- Be2B3C2N7 [P1], (001) surface: r2SCAN+rVV10 surface energy 0.21 J/m²
- tetragonal K6Ca4Mn10Sn3Sb7 [P4mm, tetragonal]: DFT (PBEsol) shear modulus 20 GPa, Young's modulus 48 GPa
- XA-type Fe2CoSi: DFT (r2SCAN) net moment 1.31 μB per atom [experiment: saturation moment per atom = 1.3 μB (polycrystal, 1.8 K, SQUID magnetometry)]
- monoclinic Ca2AgO3 [C2/c, monoclinic]: DFT (r2SCAN) energy of formation -2.20 eV per atom
- hexagonal WMo3Se8 [P63/mmc, hexagonal]: HSE06+D3 volume 18.9 Å³ per atom
- trigonal RbZr2N3 [P-3m1, trigonal]: hybrid DFT (HSE06) calculated band gap 2.51 eV
- tetragonal Pd6PbSn [P4/mmm, tetragonal]: DFT (r2SCAN) net moment 0.00 μB per atom
- BaCu2SnSe4 [Ama2]: strained cells' stresses (r2SCAN+rVV10) longitudinal modulus, as AMSET was given it 74 GPa